First-principles data

At the r²SCAN+rVV10 level, MoW3S2Se6 (Pm) (remark: doubtful: it includes the strain energy of another functional's geometry) shows a formation energy of -0.7 eV per atom.
According to PET-OMat-S+D3(BJ) (machine-learned potential), In2SeS (R3m) has a formation energy of -0.5 eV per atom.
At the DFT-LDA level, AlInPt (F-43m) shows a formation energy of -0.6 eV per atom.
At the vdW-DF-cx level, Ba2OBr2 (Ibam) shows a formation energy of -2.9 eV per atom.
According to PET-MAD-S 1.6 (machine-learned potential), a sheet of WSSe has a formation energy of -0.8 eV per atom.
According to r²SCAN+D3(BJ), C14 Mg2Sr (P63/mmc) (remark: doubtful: it includes the strain energy of another functional's geometry) has a formation energy of -0.1 eV per atom. Experiment gives it a formation enthalpy of -21.4 kJ/mol.
At the PBE+SOC level, Sn7Ge3Si2 (P3m1) (remark: doubtful: it includes the strain energy of another functional's geometry) shows a formation energy of 0.1 eV per atom.
According to r²SCAN+rVV10, Ge2BiSb3Se8 (Pm) has a formation energy of -0.1 eV per atom.
According to MS2, GaAl3P2As2 (Pmm2) (remark: doubtful: it includes the strain energy of another functional's geometry) has a formation energy of -0.6 eV per atom.
According to PET-OMat-S (machine-learned potential), Pb2SSe (C2/c) has a formation energy of -0.6 eV per atom.
According to MACE-MPA-0 (machine-learned potential), Zn4MgO5 (R-3m) has a formation energy of -1.7 eV per atom.
At the GGA-PBEsol level, Cd2Ca2O3S (P4/mmm) shows a formation energy of -1.7 eV per atom.
At the DFT-LDA level, an atomically thin sheet of WTaS2Te2 (remark: doubtful: it includes the strain energy of another functional's geometry) shows a formation energy of -0.5 eV per atom.
According to GGA-PBEsol, TiZrBa2O6 (Pmm2) has a formation energy of -3.3 eV per atom.
At the LAK level, Zn4CdS5 (R3m) (remark: doubtful: it includes the strain energy of another functional's geometry) shows a formation energy of -1.0 eV per atom.
According to MACE-MPA-0 (machine-learned potential), ScAuGe (P63mc) has a formation energy of -0.7 eV per atom.